Simulation summary

Q: What does GGA-PBEsol give for Zn4SnTe4Se (Cm)?
A: The volume per atom is 28.9 Å3/atom.

Task: estimate the DFT-LDA result for KNaSr2Cl6 (R3, rhombohedral) (under biaxial strain of -0.8% in the (10-10) plane) (remark: doubtful).
Answer: reciprocal of the direction-averaged inverse hole effective mass 1.614 mₑ

Task: estimate the HSE06 hybrid DFT result for MgLa2CoC (P4/mmm, tetragonal) (pressurized to 6 GPa).
Answer: DOS within ~0.2 eV of EF 0.490 states/eV per atom

Task: estimate the r2SCAN meta-GGA result for W2IrRh3Al2 (Fmm2, orthorhombic).
Answer: volume per atom 13.9 Å3/atom

Q: What does r2SCAN meta-GGA give for Ba2Bi2O5 (Ima2) (-4.5% biaxial strain in the (001) plane, other dimensions held)?
A: The energy relative to the unstrained structure is 46.45 meV per atom and the direction-averaged in-plane stress σip (positive for tension) is -8.961 GPa.

Q: What does r²SCAN+D4 give for CsRb3P2F10 (Pmm2, orthorhombic)?
A: The formation energy from the elements is -2.70 eV/atom.

Q: What does PET-OMAD-S (machine-learned potential) give for CdTiBr6 (R-3)?
A: The formation energy from the elements is -1.12 eV/atom.

Q: What does GGA-PBEsol give for Na2NbVS4 (P-6m2, hexagonal)?
A: The θD^el is 474.6 K.

Q: What does HSE06 hybrid DFT give for In2Al3As4Sb (Imm2, orthorhombic) (lattice parameters set to Ga2Al3As4Sb values)?
A: The calculated smallest direct gap is 1.544 eV.

Task: estimate the r2SCAN meta-GGA result for Ca3Re2O7 (I4/mmm).
Answer: volumetric mass density 6.723 g/cm3, avg. NN distance rNN 2.064 Å, length of lattice vector a 3.834 Å, unit-cell parameter c 20.32 Å and mean distance between the rhenium site and the 6 closest atoms 1.963 Å

Q: What does GGA-PBEsol give for Mg8SSe7 (P3m1) (-4.5% biaxial strain in the (0001) plane, other dimensions held)?
A: The reciprocal of the direction-averaged inverse hole effective mass is 0.711 mₑ, the energy relative to the unstrained structure is 40.21 meV per atom and the direction-averaged in-plane stress σip (positive for tension) is -6.032 GPa.

Task: estimate the WC result for NiSi (Pmmn, orthorhombic).
Answer: volume per atom 11.4 Å3/atom
When NiSi (Pnma) is measured, the volume is 12.15 Å³/atom (diffraction).

Task: estimate the CHGNet 0.3.0 (machine-learned potential) result for LaRuSbO6 (P312, trigonal).
Answer: bulk modulus K 122 GPa

Q: What does SOGGA give for Sn8TeO7 (Cm)?
A: The me* is 0.55 mₑ.

Task: estimate the GGA-PBEsol result for cubic SrSnO3 (under biaxial strain of +3% in the (111) plane).
Answer: volume per atom 13.9 Å3/atom
In the lab, unstrained SrSnO3 (Pnma) shows a volume of 13.13 Å³/atom (diffraction).

Q: What does GGA-PBEsol give for Au2CdSiSeTe3 (P1)?
A: The formation energy from the elements is -0.06 eV/atom.